Calculated properties

MACE-MPA-0 (machine-learned potential) run on orthorhombic WRuIrCo in Pmmm, +1.5% uniaxial deformation along [100] (remark: without LO-TO splitting) finished: highest Γ-point phonon frequency = 199 1/cm
PBEsol run on monoclinic CaScBiTe2Se2 in P2/m (remark: without LO-TO splitting) finished: highest Γ-point phonon frequency = 226 1/cm
SevenNet-0 (machine-learned potential) run on rhombohedral Sn3Ge3N8 in R-3m (remark: without LO-TO splitting) finished: highest Γ-point phonon frequency = 738 1/cm
LDA run on trigonal Ga2CS in P3m1 (remark: without LO-TO splitting) finished: highest Γ-point phonon frequency = 641 1/cm
PBE run on ZnAl2Se4 in I-4, -1% uniaxial strain along [001] (remark: without LO-TO splitting) finished: highest Γ-point phonon frequency = 359 1/cm
r2SCAN run on tetragonal SrBr2 in P4_2/mnm, constrained to the CaBr2 lattice (remark: without LO-TO splitting) finished: highest Γ-point phonon frequency = 206 1/cm
MACE-MPA-0+D3(BJ) (machine-learned potential) run on Ga2Al2GeO8 in C2/m (remark: without LO-TO splitting) finished: highest Γ-point phonon frequency = 784 1/cm
PBEsol run on Ga2TeSe, free-standing 2D crystal, strained +3% along both in-plane axes (remark: without LO-TO splitting) finished: highest Γ-point phonon frequency = 285 1/cm
SevenNet-l3i5 (machine-learned potential) run on rhombohedral Zr2CO in R-3m (remark: without LO-TO splitting) finished: highest Γ-point phonon frequency = 557 1/cm
LDA run on SnGe in P63mc (remark: without LO-TO splitting) finished: highest Γ-point phonon frequency = 241 1/cm
rVV10 run on monoclinic ZrPtS4 in C2/m, +1.6% strain along the [001] axis, no transverse cell relaxation (remark: without LO-TO splitting) finished: highest Γ-point phonon frequency = 326 1/cm
PET-OMat-S (machine-learned potential) run on cubic Fe3Al in Fm-3m (remark: without LO-TO splitting) finished: highest Γ-point phonon frequency = 353 1/cm
SevenNet-0 (machine-learned potential) run on tetragonal SrPbHf2O6 in P4/mmm (remark: without LO-TO splitting) finished: highest Γ-point phonon frequency = 760 1/cm
LDA run on orthorhombic CsBaBr3 in Pnma (remark: without LO-TO splitting) finished: highest Γ-point phonon frequency = 147 1/cm
PET-OMat-S (machine-learned potential) run on trigonal AgAuClBr in P3m1 (remark: without LO-TO splitting) finished: highest Γ-point phonon frequency = 141 1/cm
PET-OMat-S (machine-learned potential) run on monoclinic Pt2PdRuSi4 in Pm (remark: without LO-TO splitting) finished: highest Γ-point phonon frequency = 415 1/cm
LDA run on cubic CaTiO3 in Pm-3m, constrained to the PbTiO3 lattice (remark: without LO-TO splitting) finished: highest Γ-point phonon frequency = 538 1/cm
PBE run on hexagonal TiSiC2 in P6_3mc, under biaxial strain of +1.6% in the (11-20) plane (remark: without LO-TO splitting) finished: highest Γ-point phonon frequency = 752 1/cm
PBEsol run on 4H-GeC in P63mc, +2% biaxial strain in the (0001) plane, other dimensions held (remark: without LO-TO splitting) finished: highest Γ-point phonon frequency = 749 1/cm
PBE run on cubic MnCrGe2 in Fm-3m (remark: without LO-TO splitting) finished: highest Γ-point phonon frequency = 215 1/cm
LDA run on zinc-blende AlAs in F-43m (remark: without LO-TO splitting) finished: highest Γ-point phonon frequency = 360 1/cm; vs experiment: highest zone-centre phonon = 363 cm⁻¹ (zinc blende, Raman)
MACE-MPA-0 (machine-learned potential) run on Cd2SnSe2Te in I4/mmm (remark: without LO-TO splitting) finished: highest Γ-point phonon frequency = 147 1/cm
PBE run on W2Se3S, free-standing 2D crystal, strained -1% along both in-plane axes (remark: without LO-TO splitting) finished: highest Γ-point phonon frequency = 386 1/cm
GFN1-xTB (tight binding) run on rhombohedral InGaPAs in R3m, +1.5% uniaxial deformation along [0001] (remark: without LO-TO splitting) finished: highest Γ-point phonon frequency = 309 1/cm
PET-OMat-S (machine-learned potential) run on tetragonal MnCuZnAl in P4mm (remark: without LO-TO splitting) finished: highest Γ-point phonon frequency = 319 1/cm
PBEsol run on A15 V3Si in Pm-3n (remark: without LO-TO splitting) finished: highest Γ-point phonon frequency = 352 1/cm
r2SCAN run on monoclinic InGaAlN3 in Cm (remark: without LO-TO splitting) finished: highest Γ-point phonon frequency = 706 1/cm
PBE run on orthorhombic GeTi2O6 in C222 (remark: without LO-TO splitting) finished: highest Γ-point phonon frequency = 968 1/cm
rev-vdW-DF2 run on zinc-blende InP, under biaxial strain of -2% in the (001) plane (remark: without LO-TO splitting) finished: highest Γ-point phonon frequency = 299 1/cm; vs experiment: unstrained InP (zinc blende, F-43m): highest zone-centre phonon = 305 cm⁻¹ (single crystal, 300 K, Raman scattering)
PET-MAD-S 1.6 (machine-learned potential) run on trigonal Li6Sn5Al in P3m1 (remark: without LO-TO splitting) finished: highest Γ-point phonon frequency = 334 1/cm
PBE run on spinel CdCr2S4 (remark: without LO-TO splitting) finished: highest Γ-point phonon frequency = 367 1/cm; vs experiment: highest zone-centre phonon = 396 cm⁻¹ (cubic spinel, single crystal, Raman scattering)
PBEsol run on WC-type VN in P-6m2 (remark: without LO-TO splitting) finished: highest Γ-point phonon frequency = 609 1/cm